crystal; symmetry; system; theory; remark; result; measured
Na2TiO3; Immm, No. 71; -; DFT (PBEsol); -; heat of formation -2.4 eV/atom; Na2TiO3 (phase not stated): formation enthalpy = -380 kcal/mol, or -2.746 eV/atom (298 K)
RuCo; P3m1, No. 156; -; PW91; -; net magnetic moment μ 0.6 μB/atom; -
ZrRu3C; Pm-3m, No. 221; +1.5% shear strain between [001] and [110]; DFT (PBE); -; "average nearest-neighbor distance 2.211 Å; distance from zirconium to the closest atom in its first coordination shell 2.877 Å; longest Zr bond length in the first coordination shell 2.907 Å"; -
KCrBi2O7; C2, No. 5; -; DFT (PBEsol); -; Bi-site bond length averaged over the 4 nearest neighbours 2.230 Å; -
gray antimony (Sb); -; at 1.5 GPa; PET-OMAD-S (machine-learned potential); -; cell volume per atom 29 Å3/atom; Sb (R-3m) at ambient pressure: volume = 30.14 Å³/atom (diffraction)
Sr3Nb2TiO9; P-3m1, No. 164; +1.5% uniaxial strain along [0001]; DFT (PBEsol); -; "a-axis length 5.598 Å; c 6.999 Å; calculated density 5.599 g/cc; average nearest-neighbor distance 2.149 Å; distance from oxygen to the closest atom in its first coordination shell 1.976 Å; longest O bond length in the first coordination shell 2.012 Å"; -
CoZnGeO4; Pnma, No. 62; -; PBE+U; -; cell volume per atom 12 Å3/atom; -
RuNbO4; Cmmm, No. 65; +3.6% uniaxial strain along [100]; DFT-LDA; -; "total energy per atom referenced to zero strain 11.92 meV/atom; applied uniaxial stress (σ > 0 for tension) 4.751 GPa"; -
TaRuSb; F-43m, No. 216; -; LDA+SOC; -; bulk modulus B0 202 GPa; -
CoO; R3m, No. 160; -3% biaxial strain in the (0001) plane, other dimensions held; DFT (PBEsol); -; average nearest-neighbor distance 1.841 Å; -
Pd2BiAs; P-6m2, No. 187; -; DFT (PBE); -; wavenumber of the lowest-lying optical phonon at the Brillouin zone centre (negative if imaginary) 76.13 cm^-1; -
SnSiO4; Cmmm, No. 65; on the lattice of TiSiO4; PBE+U; -; calculated minimum direct band gap 2.801 eV; -
Sc2TaNbO8; P2, No. 3; +4.5% shear strain between [010] and [100]; r2SCAN meta-GGA; doubtful; mh* (harmonic average over directions) 2.851 m₀; -
cubic WO3; -; -; r2SCAN meta-GGA; -; heat of formation -2.3 eV/atom; formation enthalpy = -843 kJ/mol (ReO3 type)
Mn3Sn; P63/mmc, No. 194; -0.5% biaxial strain in the (0001) plane; MACE-MPA-0 (machine-learned potential); -; "total energy per atom referenced to zero strain 0.429 meV/atom; ⟨σ∥⟩ (tension positive) -1.067 GPa"; -
TaNbW2; C2/m; C2/m order with 67% unlike pairs; DFT-LDA; -; electronic density of states near the Fermi level (within about 0.4 eV) 0.656 states/eV per atom; -
Zr3Al3C5; P63/mmc, No. 194; -; r2SCAN meta-GGA; -; "calculated density 5.132 g/cc; average nearest-neighbor distance 2.144 Å; a-axis length 3.348 Å; c 27.64 Å; Zr-site bond length averaged over the 6 nearest neighbours 2.392 Å"; density = 5.02 g/cm³ (ceramic), a = 3.347, c = 27.642 Å (powder, X-ray diffraction)
WSSe; R3m, No. 160; +0.75% biaxial strain in the (0001) plane; PBE0@PBE; -; calculated band gap 1.9 eV; WSSe (R3m): optical gap = 1.84 eV (film, 1 layer, photoluminescence band centre)
WMoSe4; Pmma, No. 51; +1% biaxial strain in the (001) plane; PBE+D3(BJ); -; "total energy per atom referenced to zero strain 1.604 meV/atom; ⟨σ∥⟩ (tension positive) 1.261 GPa"; -
SnSi3Ge4; R3m, No. 160; -1.2% biaxial strain in the (10-10) plane; DFT (PBEsol); -; cell volume per atom 23 Å3/atom; -
AgAlTe2; Amm2, No. 38; -; PBE+D3(BJ); -; heat of formation -0.1 eV/atom; -
InGaS2; P63mc, No. 186; -; rVV10; -; "C13 13.12 GPa; C33 42.61 GPa; C44 9.07 GPa; Hill-averaged Poisson ratio 0.275"; -
Na3LiS4; P3m1; +2% biaxial strain in the (0001) plane; r2SCAN0; doubtful: the k-points may have missed a band edge, or a crossing of bands; calculated band gap 3.4 eV; -
InAlAsSb; Pmm2, No. 25; -; DFT (PBEsol); -; cell volume per atom 29 Å3/atom; -